Simulation summary

Ag<sub>8</sub>HgCdIn<sub>7</sub>AsTe<sub>7</sub>S<sub>7</sub> (space group P1), NSP calculation by HSEsol → formation energy from the elements -0.35 eV atom⁻¹
La<sub>4</sub>Cu<sub>2</sub>Te<sub>3</sub> (space group C2/m), (10-3) face by DFT-r2SCAN → work function Φ 2.76 eV
oxyapatite Sr<sub>10</sub>O(PO<sub>4</sub>)<sub>6</sub> by DFT-HSE06 → calculated E<sub>g</sub> 3.89 eV
NaZr<sub>6</sub>Ni<sub>3</sub>As<sub>7</sub> (space group P-6m2) by DFT-r2SCAN → average volume per atom 18.6 Å³/atom
Sr<sub>2</sub>HfO<sub>4</sub> (space group Pbca), (010) face by DFT-r2SCAN → surface energy per unit area 1.08 J m⁻²
Zr<sub>8</sub>RuRh<sub>3</sub>Cu<sub>4</sub>Sn<sub>8</sub> (space group P-4) by DFT-r2SCAN → calculated E<sub>g</sub> 0.00 eV
Ca4Be3(SeO4)F12 (space group P1) by a hybrid's calculation of manganese's light (HSE06 ΔSCF on r2SCAN+U's structure, scaled to measurement) → Mn²⁺ emission energy 2.38 eV
FeCo<sub>2</sub>Ni (space group P4/mmm) by DFT-r2SCAN → average volume per atom 10.9 Å³/atom
Ti<sub>2</sub>BO (space group Cmcm) by DFT-r2SCAN (remark: the magnetic order is undecided) → largest site-resolved magnetic moment 0.30 Bohr magnetons, spontaneous magnetization 0.00 T, magnitude of the spin polarization at the Fermi level 0.00 %, magnetic energy difference ΔE = E<sub>other</sub> − E<sub>FM</sub> (lowest-energy other order) -1 meV per magnetic atom
Ba2FeWO6 (space group Fm-3m), (111) surface by DFT-r2SCAN → surface energy per unit area 0.88 J m⁻²
KHfTi<sub>2</sub>N<sub>4</sub> (space group P2<sub>1</sub>/m) by the RPA on the rivals' mixture (on r2SCAN's orbitals) → RPA energy with respect to decomposition products 42 meV per atom
Ni3MoO6 (space group R3) by r2SCAN+U → bulk modulus B 172 GPa